compound & symmetry & system & observed & functional & remark & result \\
\hline
ordered Mg₀.₅Zn₀.₅O & P3m1 & neutral Mg antisite on the Zn site (Mg_Zn) (site 2 of 2), 32-atom cell & Mg0.5Zn0.5O (alloy): band gap = 4.5 eV (film, metastable solid solution) & HSE06@PBE & - & theoretical widest gap near the Fermi level 3.523 eV; theoretical gap between filled and empty levels 3.523 eV \\
SnGe₃Se₂Te₂ & Pm & - & - & RPBE & - & theoretical widest gap near the Fermi level 0.378 eV; theoretical gap between filled and empty levels 0.378 eV \\
WMo3Se8 & P-6m2 & neutral O interstitial, 36-atom cell & - & HSE06 hybrid DFT & doubtful: the cells may differ in a second way, such as a distortion that only some of them made, so their differences needn't come from the stated change & theoretical widest gap near the Fermi level 1.127 eV; theoretical gap between filled and empty levels 1.127 eV \\
Li₂TaNbO₆ (lithium tantalum niobium oxide) & R3 & substitutional Mo on the Ta site (Mo_Ta), 1 in 4 & - & r2SCAN meta-GGA & - & theoretical widest gap near the Fermi level 2.811 eV; theoretical gap between filled and empty levels 0.000 eV \\
GeBiSbTe₄ & R3m & - & GeBiSbTe4 (trigonal, R-3m): band gap = 0.2 eV & HSE06@PBE & - & theoretical widest gap near the Fermi level 0.739 eV; theoretical gap between filled and empty levels 0.739 eV \\
SnPtS3Se & P3m1 & under -0.8% of biaxial strain in the (0001) plane (on the ordered crystal's own axes) & - & PBE+D3(BJ) & - & theoretical widest gap near the Fermi level 0.637 eV; theoretical gap between filled and empty levels 0.637 eV \\
Mo₂W₂S₅Se₃ & - & substitutional I on the Se site (I_Se) (site 2 of 3) in a sheet, 11.1% I & - & HSEsol & doubtful & theoretical widest gap near the Fermi level 1.122 eV \\
BN & P6̄m2 & - & optical gap = 6.04 eV (deep-UV cryogenic micro-photoluminescence of the exciton) & r2SCANh & - & theoretical widest gap near the Fermi level 5.667 eV; theoretical gap between filled and empty levels 5.667 eV \\
ordered MoS₀.₇₅Se₁.₂₅ & P3m1 & neutral S self-interstitial (Sᵢ), 36-atom cell & - & HSEsol & - & theoretical widest gap near the Fermi level 0.230 eV; theoretical gap between filled and empty levels 0.230 eV \\
Zn₃HgS₃Se & P3m1 & - & - & HSE06@PBE & - & theoretical widest gap near the Fermi level 1.898 eV; theoretical gap between filled and empty levels 1.898 eV \\
Al4P3As & Pm & neutral Al-on-P antisite (site 1 of 3), 32-atom cell & - & WC & - & theoretical widest gap near the Fermi level 0.725 eV; theoretical gap between filled and empty levels 0.065 eV \\
Lu₄S₅O & C2 & substitutional As on the S site (As_S) (site 3 of 3), 20% As & - & PBE0 & doubtful & theoretical widest gap near the Fermi level 1.601 eV \\